{"formula": "Hf2N2Se", "sg": "P6_3/mmc, no. 194", "xc": "PET-OMat-S (machine-learned potential)", "volume [Å³ per atom]": 15}
{"formula": "niobium disulphide (NbS2)", "sg": "Cmcm, no. 63", "xc": "rVV10", "volume [Å³ per atom]": 20}
{"formula": "CoMo2Ni2Si4", "sg": "P-3m1, no. 164", "xc": "SevenNet-l3i5 (machine-learned potential)", "volume [Å³ per atom]": 14}
{"formula": "MgZn5Sc3As6", "sg": "R3", "xc": "r2SCAN meta-GGA", "volume [Å³ per atom]": 19}
{"formula": "ScMn4P2", "sg": "P42/mnm", "xc": "r2SCAN meta-GGA", "volume [Å³ per atom]": 12}
{"formula": "In2AlAs3", "sg": "P63mc", "xc": "r2SCAN meta-GGA", "volume [Å³ per atom]": 27}
{"formula": "PdPuZn", "sg": "Imma, no. 74", "xc": "DFT (PBEsol)", "volume [Å³ per atom]": 18}
{"formula": "Ag2Al", "sg": "P4/nmm, no. 129", "xc": "r2SCAN meta-GGA", "volume [Å³ per atom]": 17}
{"formula": "YVO4", "sg": "I41/amd", "xc": "PET-OMAD-S (machine-learned potential)", "volume [Å³ per atom]": 13, "experimental value": "volume = 13.28 Å³/atom (diffraction)"}
{"formula": "Re3S6Se4W2", "sg": "Cm, no. 8", "xc": "rev-vdW-DF2", "volume [Å³ per atom]": 19}
{"formula": "Cu3Mo2Pt6W", "sg": "Cmmm, no. 65", "xc": "HSE06 hybrid DFT", "volume [Å³ per atom]": 14}
{"formula": "AlAuHf", "sg": "P-6m2, no. 187", "xc": "DFT (PBEsol)", "volume [Å³ per atom]": 18}
{"formula": "Bi2GaHf3Zr3", "sg": "P-62m, no. 189", "xc": "DFT (PBEsol)", "volume [Å³ per atom]": 22}
{"formula": "LaO6RuScTi", "sg": "R3, no. 146", "xc": "DFT (PBEsol)", "volume [Å³ per atom]": 12}
{"formula": "magnesium methanide (Mg2C)", "sg": "Fm-3m, no. 225", "xc": "PET-OMAD-S (machine-learned potential)", "volume [Å³ per atom]": 13}
{"formula": "AgBiCuO3", "sg": "Pc, no. 7", "xc": "r2SCANh", "volume [Å³ per atom]": 14}
{"formula": "Hf2TaFe", "sg": "Fmmm", "xc": "r2SCAN meta-GGA", "volume [Å³ per atom]": 18}
{"formula": "Ag2Mg6Rh", "sg": "P-3m1, no. 164", "xc": "r2SCAN meta-GGA", "volume [Å³ per atom]": 18}
{"formula": "Cl12CsI2Rb", "sg": "R-3m, no. 166", "xc": "HSE06 hybrid DFT", "volume [Å³ per atom]": 34}
{"formula": "Al3Hf2Zn", "sg": "R-3m, no. 166", "xc": "DFT (PBEsol)", "volume [Å³ per atom]": 17}
{"formula": "AsNi5Pb", "sg": "P4/mmm, no. 123", "xc": "HSE06 hybrid DFT", "volume [Å³ per atom]": 13}
{"formula": "Al2BaPo4", "sg": "I422, no. 97", "xc": "PET-MAD-S 1.6 (machine-learned potential)", "volume [Å³ per atom]": 39}
{"formula": "Co6Pd", "sg": "R-3m", "xc": "r2SCAN meta-GGA", "volume [Å³ per atom]": 12}
{"formula": "HgLi2Se4Si", "sg": "I-42m, no. 121", "xc": "r2SCAN meta-GGA", "volume [Å³ per atom]": 24}
{"formula": "As2Ga5P3", "sg": "C2, no. 5", "xc": "DFT (PBEsol)", "volume [Å³ per atom]": 21}
{"formula": "GeO4Si", "sg": "P-42_1m, no. 113", "xc": "DFT (PBEsol)", "volume [Å³ per atom]": 9}
{"formula": "RuSn2", "sg": "I4/mcm", "xc": "PET-MAD-S 1.6 (machine-learned potential)", "volume [Å³ per atom]": 20, "experimental value": "volume = 19.37 Å³/atom (diffraction)"}
{"formula": "Au2S4SnSr", "sg": "I222, no. 23", "xc": "r2SCAN meta-GGA", "volume [Å³ per atom]": 26}
{"formula": "Ag2CaGeSn", "sg": "Cmcm, no. 63", "xc": "DFT (PBEsol)", "volume [Å³ per atom]": 22}
{"formula": "AlCuNiZn", "sg": "F-43m, no. 216", "xc": "DFT (PBEsol)", "volume [Å³ per atom]": 12}
{"formula": "ZrTi3N4", "sg": "Pmmm", "xc": "r2SCAN meta-GGA", "volume [Å³ per atom]": 10}
{"formula": "InN2Sc", "sg": "Pmc2_1, no. 26", "xc": "r2SCAN meta-GGA", "volume [Å³ per atom]": 15}